KBiHf2O6 (Amm2)
functional: PBEsol
volume: 14 Å³ per atom

kyanite (Al2SiO5) (P-1, No. 2)
functional: SCAN
computed smallest direct gap: 6.693 eV
lab value: band gap = 9.4 eV (kyanite, 300 K, normal-incidence specular reflectance)

ordered MoSe0.75Te1.25 (Pm, No. 6), ε_biax = -2% in the (001) plane
functional: rev-vdW-DF2
longest distance from Mo to its first shell of neighbours: 2.720 Å
strain normal to the (001) plane: 1.064 %

BaSr2Ru3O9 (P4/mmm, No. 123)
functional: PBEsol
density of states within about 0.4 eV of the Fermi level: 0.627 states/eV per atom
spin polarisation near the Fermi level: 0.54 %
largest spin moment on one atom: 1.277 μB

In4GaAlSb6 (Cm)
functional: PET-OMat-S+D3(BJ) (machine-learned potential)
shear modulus (Hill average): 20.22 GPa
Young's modulus (Hill average): 52.74 GPa

In4Sb3P (P-43m)
functional: LDA
lattice constant a: 6.293 Å
density: 5.700 g/cm³
mean distance to the nearest neighbour: 2.655 Å
shortest distance from Sb to its first shell of neighbours: 2.776 Å
longest distance from Sb to its first shell of neighbours: 2.776 Å

Ba2TiSnO6 (P4/mmm, No. 123), ε_biax = -2.25% in the (110) plane
functional: PBEsol
strain normal to the (110) plane: 1.429 %

TiSnS4, two-dimensional crystal
functional: HSE06
computed band gap: 0.8 eV

L12 YAl3
functional: PBEsol
bulk modulus: 81 GPa

Nb2TaGeO8 (Pmm2, No. 25), at 4 gigapascals
functional: PBEsol
longest distance from Nb to its first shell of neighbours: 2.311 Å
change in volume: -2.842 %

SnGeN2 (Ima2), +0.5% biaxial strain in the (001) plane
functional: PBE+D3
hole mass (harmonic mean over directions): 0.629 m_e

Fe5Mn4Pt (P4/mmm)
functional: PET-OMat-S (machine-learned potential)
shear modulus (Hill average): 59.38 GPa
Young's modulus (Hill average): 159.7 GPa
elastic constant C11: 240.8 GPa
elastic constant C12: 156.1 GPa
elastic constant C13: 159.1 GPa
elastic constant C33: 166.0 GPa

PbSrHfSnO6 (Pmmm)
functional: HSE06@PBE
computed smallest direct gap: 4.733 eV

ordered ZrSe1.5S0.5, two-dimensional crystal
functional: HSE06
ionization potential: 6.3 eV

ReTe2 (Pa-3, No. 205), +1.6% biaxial strain in (110), no Poisson relaxation
functional: PBE
density of states within about 0.4 eV of the Fermi level: 0.919 states/eV per atom
spin polarisation near the Fermi level: -40.20 %
largest spin moment on one atom: 0.608 μB
energy relative to the unstrained cell: 9.478 meV/atom
mean in-plane stress, positive in tension: 3.909 GPa

InGaSeTe (Fmmm), +2.4% uniaxial strain along [100]
functional: PBE
computed band gap: 0.0 eV

Hf2WCrN2 (P4mm, No. 99)
functional: PET-OMat-S (machine-learned potential)
shear modulus (Hill average): 136.7 GPa
Young's modulus (Hill average): 348.1 GPa
elastic constant C11: 435.4 GPa
elastic constant C12: 183.1 GPa
elastic constant C13: 159.9 GPa
elastic constant C33: 427.5 GPa

ScSb (Fm-3m, No. 225), lattice fixed to that of ScBi
functional: optB88-vdW
density of states within about 0.2 eV of the Fermi level: 0.170 states/eV per atom
mean Fermi velocity: 5.818 10⁵ m/s
shear modulus (Hill average): 32.39 GPa
Young's modulus (Hill average): 80.05 GPa
elastic constant C11: 113.3 GPa
elastic constant C12: 19.07 GPa

ordered Ta0.5Nb0.5C (P-6, No. 174)
functional: PBE
volume: 12 Å³ per atom

Hf2CN (R-3m, No. 166), ε_biax = -3% in the (0001) plane
functional: PET-MAD-S 1.6 (machine-learned potential)
energy relative to the unstrained cell: 33.14 meV/atom
mean in-plane stress, positive in tension: -15.42 GPa

tetragonal Mo2B, ε_biax = -1% in the (001) plane
functional: WC
density of states within about 0.2 eV of the Fermi level: 0.690 states/eV per atom

ZrVC2 (P4/mmm, No. 123)
functional: MACE-MPA-0 (machine-learned potential)
elastic constant C44: 126.9 GPa
Poisson's ratio (Hill average): 0.243
longitudinal speed of sound in a polycrystal: 8.493 km/s
transverse speed of sound in a polycrystal: 4.950 km/s
elastic Debye temperature: 731.8 K

TaWMo4P6 (Pmm2, No. 25), ε_biax = +1.6% in the (010) plane
functional: PBEsol
volume: 15 Å³ per atom

wurtzite InSb
functional: PBE
volume: 37 Å³ per atom
lab value: InSb (F-43m): volume = 33.85 Å³/atom (diffraction)

Ge7C (P3m1, No. 156), +1.6% biaxial strain in (0001), no Poisson relaxation
functional: PBEsol
remark: doubtful: the k-mesh, or the interpolation on it, may be too coarse
density of states within about 0.2 eV of the Fermi level: 0.113 states/eV per atom

VGa3 (Pm-3n, No. 223), at 20 gigapascals
functional: PBEsol
remark: not the ground state; doubtful
density of states within about 0.2 eV of the Fermi level: 0.776 states/eV per atom
spin polarisation near the Fermi level: 57.47 %
largest spin moment on one atom: 0.353 μB

MgTiGeO5 (Amm2, No. 38), ε_biax = +1.5% in the (100) plane
functional: PBEsol
volume: 11 Å³ per atom

TaPF (P3m1, No. 156), uniaxially strained by +2% along [1-100]
functional: LDA
volume: 16 Å³ per atom

AgTaP2 (R-3m, No. 166)
functional: PBE
volume: 18 Å³ per atom

BaGa2As2 (P21/c), +2.4% biaxial strain in the (001) plane
functional: PBE
energy relative to the unstrained cell: 4.454 meV/atom
mean in-plane stress, positive in tension: 1.106 GPa

FeCoPd (Pmm2, No. 25)
functional: EAM (force field)
lowest optical phonon at the zone centre (negative if imaginary): 68.43 cm⁻¹

H2GeMoO6 (R-3, No. 148)
functional: r2SCAN
mean electron mass: 1.31 electron masses